WMo₂Si₆ (space group #21), -4.5% equibiaxial strain in (001) | PBEsol | energy difference ΔE with respect to the unstrained lattice 88.00 meV/atom | average in-plane stress (σxx + σyy)/2 (tensile > 0) -26.08 GPa
NaCrSe2 (space group R-3m) | PW91 | mean atomic volume 21 A^3/atom; vs experimental value: volume = 20.34 Å³/atom (4 K, diffraction)
Cu₂Ga₃Al₃ (space group #115) | PBEsol | lattice parameter along the a axis 3.890 angstrom | unit-cell parameter c 7.938 angstrom | crystal density 5.766 g/cm³ | average nearest-neighbor distance 2.751 angstrom | shortest Al–X distance (X in the first shell) 2.751 angstrom | maximum distance from Al to its first-shell neighbors 2.781 angstrom
In₃P₂As (space group #119), -1.6% equibiaxial strain in (100) | GFN1-xTB (tight binding) | mean atomic volume 27 A^3/atom
Nd2Li3Ag (space group R-3m), +1% uniaxial strain along [0001] | PBEsol | electronic DOS in a window of about ±0.2 eV centered on the Fermi energy 2.691 states/eV per atom | spin polarization around the Fermi energy 72.96 % | maximum atom-resolved spin moment 3.399 μB | energy difference ΔE with respect to the unstrained lattice -0.094 meV/atom | uniaxial stress (tension positive) 0.284 GPa
SnGeSe₂, freestanding sheet, biaxial strain ε∥ = +4.8% | PW91 (remark: doubtful) | E_vac − E_CBM 3.9 eV
Na₄BN₂Cl (space group #123) | PBEsol (remark: without LO-TO splitting) | ω_max(Γ) 1629 1/cm
TaReS₄ (space group #187) | TPSS | electronic DOS in a window of about ±0.2 eV centered on the Fermi energy 0.691 states/eV per atom
MnVO₄ (space group #65) | LDA | electronic DOS in a window of about ±0.2 eV centered on the Fermi energy 0.526 states/eV per atom | spin polarization around the Fermi energy -36.76 % | maximum atom-resolved spin moment 2.287 μB
AlB5N4P2 (space group P3m1) | rev-vdW-DF2 | harmonic average of the effective mass of holes over crystal directions 0.486 m₀
Sr₂RuNbO₆ (space group #123), at 3 GPa | PBEsol (remark: doubtful) | net spin moment 0.1 μB/atom
4H-SnS₂ (space group #186) | rev-vdW-DF2 | lattice parameter along the a axis 3.685 angstrom | unit-cell parameter c 11.76 angstrom | crystal density 4.390 g/cm³ | average nearest-neighbor distance 2.594 angstrom; vs experimental value: a = 3.65, c = 11.8 Å (berndtite-4H); SnS2 (α): density = 4.5 g/cm³